When SiC (space group P63/mmc) is calculated with non-SCC DFTB (tight binding), the average volume per atom is 11.5 Å³ per atom. When SiC (R3m) is measured, the volume is 10.34 Å³/atom (diffraction).
We ran DFT-PBEsol on InAl2P2As (space group Imm2) and found that its average volume per atom is 22.7 Å³ per atom.
When La2InGe (space group Amm2) is calculated with r2SCAN+SOC, the average volume per atom is 30.0 Å³ per atom.
We ran rVV10 on HfZr2S2Se2Te2 (space group Cm) and found that its average volume per atom is 27.4 Å³ per atom.
We ran DFT-PBEsol on ZrTaAlC (space group Cm) and found that its average volume per atom is 15.4 Å³ per atom.
We ran MACE-MPA-0 (machine-learned potential) on LaNbS4 (space group I41/a) and found that its average volume per atom is 24.7 Å³ per atom.
When Co2NiAl (space group P4/mmm) (-1% strain applied along the [110] axis) is calculated with PET-OMat-S (machine-learned potential), the average volume per atom is 11.3 Å³ per atom.
When CaYAsS (space group R3m) is calculated with PET-OMat-S (machine-learned potential), the average volume per atom is 24.4 Å³ per atom.
When SiSSe (space group Ima2) is calculated with rev-vdW-DF2, the average volume per atom is 26.3 Å³ per atom.
We ran r2SCAN+D3(BJ) on Sr3GeO5 (space group P-43m) and found that its average volume per atom is 16.5 Å³ per atom.
When Hg3Cd5S8 (space group R3m) is calculated with vdW-DF-cx, the average volume per atom is 25.6 Å³ per atom.
We ran r2SCAN+D3(BJ)-ATM+SOC on A15 Nb3Si (space group Pm-3n) and found that its average volume per atom is 16.4 Å³ per atom. In experiments on Nb3Si (Pm-3m), the volume is 18.79 Å³/atom (diffraction).
We ran DFT-PBEsol on TaGe (space group P-6m2) and found that its average volume per atom is 16.5 Å³ per atom.
When Hg2SiSe4 (space group I-4) is calculated with MACE-MPA-0 (machine-learned potential), the average volume per atom is 27.8 Å³ per atom.
When Ni4InAl3 (space group P4/mmm) is calculated with DFT-PBEsol, the average volume per atom is 12.5 Å³ per atom.
When La4Mg3Ga (space group R-3m) is calculated with r2SCAN+SOC, the average volume per atom is 30.1 Å³ per atom.
When TaZrSi (space group I4/mmm) is calculated with DFT-HSE06, the average volume per atom is 17.5 Å³ per atom.
We ran DFT-r2SCAN on V3Cr (space group P4/mmm) and found that its average volume per atom is 12.7 Å³ per atom.
When LiPt2Au9 (space group P-3m1) is calculated with DFT-HSE06, the average volume per atom is 16.8 Å³ per atom.
When NbAgRu (space group P63/mmc) is calculated with DFT-r2SCAN, the average volume per atom is 16.2 Å³ per atom.
We ran WC on L12 TaRh3 and found that its average volume per atom is 14.3 Å³ per atom. As measured, it has a volume of 14.38 Å³/atom (diffraction).
We ran TM on ScTi2Zn6 (space group P6/mmm) and found that its average volume per atom is 15.2 Å³ per atom.
We ran DFT-PBEsol on La2RhGa (space group P4/mmm) and found that its average volume per atom is 23.6 Å³ per atom.
We ran DFT-PBEsol on InGa4PAs4 (space group R3m) (+1.5% biaxial strain in the (0001) plane) and found that its average volume per atom is 23.7 Å³ per atom.